Computed values

According to LDA, rock-salt ScP has a formation enthalpy of -1.63 eV/atom. When it is measured, the formation enthalpy is -343 kJ/mol (298 K, Knudsen effusion at 1767-2209 K).